DFT results

cubic ordered Hf0.75Ti0.25O2 in #215 | MACE-MPA-0 (machine-learned potential) | cell volume per atom: 10.9 A^3/atom
AlInN2 in R-3m | LDA | cell volume per atom: 10.2 A^3/atom
triclinic ScInGeSiO7 in #1 | MACE-MPA-0 (machine-learned potential) | cell volume per atom: 12.7 A^3/atom
tetragonal IrRhAl2 in #123 | PET-MAD-S 1.6 (machine-learned potential) | cell volume per atom: 13.4 A^3/atom
rhombohedral WSSe in #160 | PBE+D3(BJ) | cell volume per atom: 18.5 A^3/atom
monoclinic ordered InSb0.5As0.5 in #8 | PET-MAD-S 1.6 (machine-learned potential) | cell volume per atom: 31.5 A^3/atom
tetragonal Ba3Sr3PbSnO2 in #115 | LDA | cell volume per atom: 28.4 A^3/atom
orthorhombic SrPdPt in #74 | GGA-PBEsol | cell volume per atom: 19.6 A^3/atom
monoclinic Al5As2PSb2 in #5 | GGA-PBE | cell volume per atom: 25.4 A^3/atom
tetragonal In2GaAlN4 in #82 | r2SCAN+D3(BJ) | cell volume per atom: 12.9 A^3/atom
Zn4Te2SSe in Amm2 | PET-OMAD-S (machine-learned potential) | cell volume per atom: 24.2 A^3/atom
Fe2P-type Pt2Ge | MACE-MPA-0 (machine-learned potential) | cell volume per atom: 15.7 A^3/atom
cubic CdH2 in #225 | PET-MAD-S 1.6 (machine-learned potential) | cell volume per atom: 10.4 A^3/atom
TiW2NiGe8 in Pm | vdW-DF | cell volume per atom: 17.5 A^3/atom
monoclinic ordered GeS0.5Te0.5 in #8 | GGA-PBE | cell volume per atom: 24.6 A^3/atom
cubic BaCd3O4 in #221 | GGA-PBE | cell volume per atom: 16.1 A^3/atom
TiRuRhAl in P4mm | PET-MAD-S 1.6 (machine-learned potential) | cell volume per atom: 14.0 A^3/atom
rhombohedral ScZnAlO4 in #160 | r²SCAN | cell volume per atom: 10.8 A^3/atom
orthorhombic Re2AlB2 in #65 | GGA-PBEsol | cell volume per atom: 10.5 A^3/atom
orthorhombic MnCoPtNi in #25 | SevenNet-l3i5 (machine-learned potential) | cell volume per atom: 12.7 A^3/atom
monoclinic In3Ga2P3SbAs in #6 | GGA-PBE | cell volume per atom: 26.6 A^3/atom
Cu5NiO8 in R-3m | SevenNet-0 (machine-learned potential) | cell volume per atom: 10.3 A^3/atom
bismuthinite (Bi2S3) | r²SCAN | cell volume per atom: 26.0 A^3/atom; vs lab value: volume 25.35 Å³/atom (diffraction)
monoclinic Mn2Fe5Co in #12 | PET-OMat-S (machine-learned potential) | cell volume per atom: 11.3 A^3/atom